With r2SCAN meta-GGA, we obtain for Al7Co2Mn2 (C2/m, No. 12) a volume per atom of 14 A^3/atom.
Calculations on InMg2Sc7Se2Te14Ti (R3m, No. 160) with r2SCAN+rVV10 yield a volume per atom of 30 A^3/atom.
Calculations on BiSiBO5 (P31) with r2SCAN meta-GGA yield a volume per atom of 11 A^3/atom.
With r2SCAN+U, we obtain for Ca16Cu31O64Y (P-1, No. 2) a volume per atom of 11 A^3/atom.
With r2SCAN meta-GGA, we obtain for rock-salt InAs (Fm-3m) a volume per atom of 23 A^3/atom. In experiments on InAs (F-43m), the volume is 27.79 Å³/atom (diffraction).
With r2SCAN meta-GGA, we obtain for Ba7Ge4Te5 (Pm) a volume per atom of 41 A^3/atom.
With HSE06 hybrid DFT, we obtain for GeS6Zn4 (Cc, No. 9) a volume per atom of 21 A^3/atom.
Calculations on C3HfTa2 (Immm, No. 71) with DFT (PBEsol) yield a volume per atom of 11 A^3/atom.
Calculations on C7Ta8Zr3 (C2/m, No. 12) with r2SCAN meta-GGA yield a volume per atom of 14 A^3/atom.
With r2SCAN meta-GGA, we obtain for Co6Fe5Si (Immm, No. 71) a volume per atom of 11 A^3/atom.
Calculations on CaSe5Si2 (Cmce, No. 64) with HSEsol yield a volume per atom of 28 A^3/atom.
With r2SCAN meta-GGA, we obtain for Ga2MgRu (Fm-3m, No. 225) a volume per atom of 15 A^3/atom.
With r2SCAN+rVV10, we obtain for tin(IV) selenide (SnSe2) (P-1, No. 2) a volume per atom of 27 A^3/atom. In experiments on SnSe2 (P-3m1), the volume is 25.74 Å³/atom (diffraction).
With r2SCAN meta-GGA, we obtain for Al8C3N4 (Cm) a volume per atom of 11 A^3/atom. Experimentally, Al8C3N4 (R-3m) has a volume of 10.93 Å³/atom (diffraction).
With r2SCAN meta-GGA, we obtain for Ag14Ge16Ni45 (P-3, No. 147) a volume per atom of 12 A^3/atom.
With r2SCAN meta-GGA, we obtain for BBaLiO3 (P213, No. 198) a volume per atom of 13 A^3/atom. In experiments on BBaLiO3 (P21/c), the volume is 12.51 Å³/atom (diffraction).
With r2SCAN meta-GGA, we obtain for TiRhSi (Pnma) a volume per atom of 14 A^3/atom.
Calculations on siliceous ferrierite (silicon dioxide) (Immm, No. 71) with r2SCAN meta-GGA yield a volume per atom of 19 A^3/atom. Experimentally, SiO2 (P3221) has a volume of 13.03 Å³/atom (diffraction).
With r2SCAN meta-GGA, we obtain for Ga3Ho6Ni13 (Cmcm, No. 63) a volume per atom of 15 A^3/atom.
With r2SCAN meta-GGA, we obtain for Al2LaPd5 (I4/mmm, No. 139) a volume per atom of 17 A^3/atom.
Calculations on As2BeSr2 (Ibam, No. 72) with r2SCAN+rVV10 yield a volume per atom of 25 A^3/atom.
Calculations on CsS6Se8Sn7 (P-3, No. 147) with r2SCAN+rVV10 yield a volume per atom of 35 A^3/atom.
Calculations on Bi4C12CdGa4Hf16Ta2 (P-3m1, No. 164) with r2SCAN+rVV10 yield a volume per atom of 16 A^3/atom.
Calculations on MnO5S (C2/c, No. 15) with r2SCAN+U+rVV10 yield a volume per atom of 11 A^3/atom.
Calculations on BeB2O4 (R-3) with r2SCAN meta-GGA yield a volume per atom of 7 A^3/atom.
Calculations on Cu3Ni5W (Amm2, No. 38) with r2SCAN meta-GGA yield a volume per atom of 11 A^3/atom.
With r2SCAN meta-GGA, we obtain for IrNi40Te32 (Pm, No. 6) a volume per atom of 19 A^3/atom.
Calculations on CsMo6N18Ta9 (P-62m, No. 189) with r2SCAN+rVV10 yield a volume per atom of 12 A^3/atom.
Calculations on Co24CsGe26 (C2, No. 5) with r2SCAN meta-GGA yield a volume per atom of 14 A^3/atom.
With HSE06 hybrid DFT, we obtain for perovskite cadmium metastannate a volume per atom of 12 A^3/atom.
Calculations on BaIn3O12Ta4 (R-3m, No. 166) with r2SCAN meta-GGA yield a volume per atom of 15 A^3/atom.
With r2SCAN meta-GGA, we obtain for Mg8Rh4Sr3 (Fm-3m, No. 225) a volume per atom of 21 A^3/atom.